## copper (111) face modified by adding 2 C and 2 O and removing 1 Cu (structure no. 802879)
r²SCAN results
E − E_initial: -2.06 eV

## Ca₂YPt (No. 14)
r²SCAN results
formation energy from the elements: -0.67 eV/atom

## Th₂GeSi₃ (No. 44)
r2SCAN+rVV10 results
calculated Eg: 0.00 eV

## GaAlP₂ (No. 115)
optB86b-vdW results
magnetic moment per atom: 0.00 Bohr magnetons per atom

## SrMo₂N₃(201̄) surface (No. 12)
r2SCAN+rVV10 results
work function Φ: 2.07 eV

## rock-salt rubidium hydride
r²SCAN results
volumetric mass density: 2.65 g/cm³
ΔE vs. competing phases: -79 meV atom⁻¹
atomisation energy per atom: 1.80 eV/atom
measured: density = 2.6 g/cm³ (cubic, 298 K), cohesive energy = 1.82 eV per atom

## MgSb₂Se₄ (No. 227)
r2SCAN+rVV10 results
calculated Eg: 1.05 eV

## MoIrPd (P2/m)
r²SCAN results
magnetic moment per atom: 0.00 Bohr magnetons per atom

## CuPN2 (I-42d)
r²SCAN results
high-frequency dielectric constant ε∞ (r2SCAN): 5.99

## CsAlTiO₄ (No. 216)
r²SCAN results
volumetric mass density: 3.27 g/cm³
ΔE vs. competing phases: 7 meV atom⁻¹
atomisation energy per atom: 5.96 eV/atom

## L12 YPd3 (Pm-3m)
r²SCAN results
formation energy from the elements: -0.88 eV/atom
measured: formation enthalpy = -316 kJ/mol (direct synthesis calorimetry)

## ilmenite TiSnO₃
HSE06+D3 results
calculated min. direct gap: 2.20 eV
volumetric mass density: 4.88 g/cm³
ΔE vs. competing phases: 44 meV atom⁻¹

## β-lithium nitride
an optimally tuned hybrid results
calculated Eg: 2.71 eV
measured: Li3N (hexagonal alpha-Li3N, P6/mmm): band gap = 2.18 eV (single crystal, optical measurement)

## YCoGa (No. 62)
r²SCAN results
formation energy from the elements: -0.46 eV/atom

## Li2MgGeO4 (Pnma)
r2SCAN+U, scaled to measurement results
Mn²⁺ emission energy (r2SCAN+U): 2.46 eV

## KGdO₂ (No. 166)
r2SCAN, with faces that PET-OMat relaxed and DFT didn't results
formation energy of a 5 nm nanoparticle (slabs relaxed with an MLIP only): -2.845 eV/atom